{"compound": "Y2CaPo4", "space_group": "C2/m", "method": "r²SCAN+rVV10", "K_0 [GPa]": 29}
{"compound": "SnHfSe3", "space_group": "Pnma", "method": "DFT (r2SCAN)", "K_0 [GPa]": 20}
{"compound": "NiFe2O4", "space_group": "Imma", "method": "r²SCAN+U", "K_0 [GPa]": 188, "experiment": "NiFe2O4 (Fd-3m): bulk modulus = 198.2 GPa (single crystal, from measured single-crystal elastic constants)"}
{"compound": "Ta2Mn2Ba4O11F", "space_group": "P42/mmc", "method": "DFT (r2SCAN)", "K_0 [GPa]": 146}
{"compound": "MoIrZnS4", "space_group": "Imm2", "method": "DFT (r2SCAN)", "K_0 [GPa]": 111}
{"compound": "TiCrCa2O6", "space_group": "P21/c", "method": "r²SCAN+U", "K_0 [GPa]": 192}
{"compound": "V2FeMnO8", "space_group": "P1", "method": "r²SCAN+U", "K_0 [GPa]": 176}
{"compound": "LiVF3", "space_group": "R3c", "method": "r²SCAN+U", "K_0 [GPa]": 73}
{"compound": "Ni4Co3V9B18N18Cl32", "space_group": "P3m1", "method": "r²SCAN+rVV10", "K_0 [GPa]": 55}
{"compound": "V3TiN4", "space_group": "Cmmm", "system": "spin-restricted", "method": "DFT (r2SCAN)", "K_0 [GPa]": 326}
{"compound": "Fe10ThGe2", "space_group": "Immm", "method": "DFT (r2SCAN)", "K_0 [GPa]": 139}
{"compound": "Al8Fe4La", "space_group": "I4/mmm", "method": "DFT (r2SCAN)", "K_0 [GPa]": 107}
{"compound": "Cu4OsNb3O12", "space_group": "R-3", "method": "r²SCAN+U", "K_0 [GPa]": 225}
{"compound": "Nb33B6N14", "space_group": "P321", "method": "DFT (PBEsol)", "K_0 [GPa]": 269}
{"compound": "lithium molybdenum selenide (LiMo3Se3)", "space_group": "P-3", "method": "r²SCAN+rVV10", "K_0 [GPa]": 36}
{"compound": "Ta2Hf3Mg2N8H2", "space_group": "Fmmm", "method": "DFT (r2SCAN)", "K_0 [GPa]": 232}